Simulation summary

chalcostibite copper antimony disulfide by DFT (LDA) => calculated band gap 0.60 eV [measured: band gap 1.5 eV]
B11 TiAu by BEEF-vdW => E_form -0.38 eV per atom
NdPO4 (space group P21/c) by PBE0 => bulk modulus B 122 GPa [measured: bulk modulus 127 GPa (polycrystal)]
galena (lead sulfide) by DFT (r2SCAN) => calculated band gap 0.70 eV [measured: band gap 0.41 eV (bulk)]
Dy4GaSbS9 (space group Aea2) by SCAN => unit-cell edge length a 13.452 angstrom, unit-cell parameter b 13.788 angstrom, unit cell dimension c 14.049 angstrom [measured: a = 13.476, b = 13.81, c = 14.011 Å (293 K, diffraction, on the paper's own axes)]
Tb3Fe5O12 (terbium iron garnet) (space group Ia-3d) by r2SCAN0 (remark: 4f levels left out) => calculated band gap 4.47 eV
orthorhombic La4310 (space group Cmce) by HSE06+D3 => unit-cell edge length a 5.353 angstrom, unit-cell parameter b 27.558 angstrom, unit cell dimension c 5.449 angstrom [measured: a = 5.413, b = 27.96, c = 5.462 Å (diffraction, on the paper's own axes)]
CrSb2 (space group Pnnm) by PBE0 => unit-cell edge length a 6.181 angstrom, unit-cell parameter b 6.990 angstrom, unit cell dimension c 3.258 angstrom [measured: a = 6.025, b = 6.871, c = 3.271 Å (powder, X-ray diffraction, on the paper's own axes)]
α-potassium lutetium tungstate by BEEF-vdW => volume per atom 13.6 Å³/atom [measured: volume 12.78 Å³/atom (293 K, diffraction)]
LuNi2B2C (lutetium nickel borocarbide) (space group I4/mmm) by DFT (PBE) => net magnetization 0.00 μB per atom
monoclinic TaNi3 by optB88-vdW => volume per atom 12.3 Å³/atom [measured: TaNi3 (Pmmn): volume 12.22 Å³/atom (diffraction)]
A15 V3Sn by vdW-DF2 => calculated band gap 0.00 eV [measured: band gap 0 eV (a metal, no gap)]
sylvanite AgAuTe4 by LAK => volume per atom 32.9 Å³/atom [measured: volume 27.81 Å³/atom (diffraction)]
YCd4O(BO3)3 (space group Cm) by DFT (PBEsol) => unit-cell edge length a 7.892 angstrom, unit-cell parameter b 15.659 angstrom, unit cell dimension c 3.483 angstrom, angle between the a and c axes 99.88 °
Ba3Er2P4S16 (space group Pbcn), at the r²SCAN equilibrium geometry by hybrid DFT (HSE06) (remark: 4f levels left out) => calculated band gap 3.41 eV
CsCdInTe3 (space group C2/c) by vdW-DF2 => unit-cell edge length a 13.139 angstrom, unit-cell parameter b 13.139 angstrom, unit cell dimension c 25.347 angstrom, angle between the a and c axes 97.45 °
cubic Y2O3 (space group Ia-3) by PET-OMAD, Reuss's bound at 300 K, on a structure that the potential relaxed and DFT didn't => bulk modulus B 139 GPa [measured: bulk modulus 150 GPa (cubic)]
rock-salt LaP (space group Fm-3m) by SCAN => unit-cell edge length a 6.065 angstrom [measured: a = 6.01 Å (rock-salt)]
hexagonal rhenium diboride by r2SCAN+D3 => unit-cell edge length a 2.893 angstrom, unit cell dimension c 7.444 angstrom [measured: a = 2.9, c = 7.478 Å (hexagonal, powder)]
half-Heusler niobium iron antimonide by r2SCAN+D3 => second-order elastic constant C33 355 GPa, second-order elastic constant C44 74.9 GPa, second-order elastic constant C66 74.9 GPa
K3Ta2AsSe11 (space group Cc) by revPBE => unit-cell edge length a 15.631 angstrom, unit-cell parameter b 14.066 angstrom, unit cell dimension c 10.414 angstrom, angle between the a and c axes 98.02 °
SmAlO3 (space group Pnma) by revPBE+D3 (remark: of the electrons alone, at long wavelengths) => refractive index (RI) 2.09, birefringence δ 0.0427
NaSb (space group P21/c), on the r2SCAN+rVV10 structure by G₀W₀@r2SCAN => calculated direct band gap 1.31 eV [measured: band gap 0.82 eV]
calcite-type cobalt carbonate by DFT (r2SCAN) => Co spin magnetic moment m_s 2.59 Bohr magnetons